Calculated properties

Calculations on Sc₃SbTe₂ (#164) with r2SCAN+rVV10 yield a V/N of 25.2 A^3/atom.

With r2SCAN meta-GGA, we obtain for Sm₂Fe₁₅Al₂N₃ (#166) a V/N of 12.7 A^3/atom.

With r2SCAN+rVV10, we obtain for Y5AgTe4 (I4/m) a V/N of 28.5 A^3/atom.

With r2SCAN+rVV10, we obtain for YScSb (#129) a V/N of 25.4 A^3/atom.

Calculations on FeSi-type ruthenium monosilicide (#198) with HSE06 hybrid DFT yield a V/N of 12.8 A^3/atom.

With r2SCAN meta-GGA, we obtain for Ni₇Al (#139) a V/N of 10.8 A^3/atom.

With HSE06 hybrid DFT, we obtain for lutetium tantalate (#13) a V/N of 12.4 A^3/atom. Experiment gives LuTaO4 (P2/c) a volume of 11.92 Å³/atom (diffraction).

With r2SCAN+rVV10, we obtain for Mo₃Se₃Br (#148) a V/N of 22.1 A^3/atom.

With r2SCAN+rVV10, we obtain for zinc-blende HgSe (F-43m) a V/N of 29.0 A^3/atom. Experiment gives it a volume of 28.07 Å³/atom (diffraction).

Calculations on MnGeO₄ (#109) with r2SCAN+U yield a V/N of 9.3 A^3/atom.

With r2SCAN+rVV10, we obtain for calcium gallate (#4) a V/N of 13.1 A^3/atom. Measurements on CaGa2O4 (P21/c) find a volume of 13.29 Å³/atom (diffraction).

With r2SCAN meta-GGA, we obtain for PuTa₂Ru₃ (#123) a V/N of 17.3 A^3/atom.

Calculations on SrFeTeO₆ (#5) with r2SCAN meta-GGA yield a V/N of 13.7 A^3/atom.

With r2SCAN+rVV10, we obtain for silver bismuth telluride (#166) a V/N of 29.0 A^3/atom. Experimentally, AgBiTe2 (P-3m1) has a volume of 29.89 Å³/atom (diffraction).

With DFT (PBEsol), we obtain for ScV₂Al₄ (#139) a V/N of 15.7 A^3/atom.

Calculations on Ti₂WSi₂ (#127) with r2SCAN meta-GGA yield a V/N of 14.7 A^3/atom.

With r2SCAN meta-GGA, we obtain for Ag₆(PF₆)F₆ (#148) a V/N of 15.3 A^3/atom.

Calculations on Y₂CTe (#194) with r2SCAN+rVV10 yield a V/N of 22.3 A^3/atom.

With r2SCAN meta-GGA, we obtain for Sc₆Ni₂Si (#189) a V/N of 19.4 A^3/atom.

With r2SCAN meta-GGA, we obtain for LiMn₂Ni₉ (#123) a V/N of 10.9 A^3/atom.

With r2SCAN+rVV10, we obtain for Na2Al2(PO4)2(SO4) (Cc) a V/N of 11.2 A^3/atom.

Calculations on Ba₂ScIrO₆ (#225) with r2SCAN meta-GGA yield a V/N of 13.5 A^3/atom.

Calculations on SrIr₂Si₂ (#139) with r2SCAN meta-GGA yield a V/N of 17.8 A^3/atom.

With optB86b-vdW, we obtain for 1T-platinum ditelluride a V/N of 25.0 A^3/atom. In experiments on PtTe2 (P-3m1), the volume is 24.43 Å³/atom (diffraction).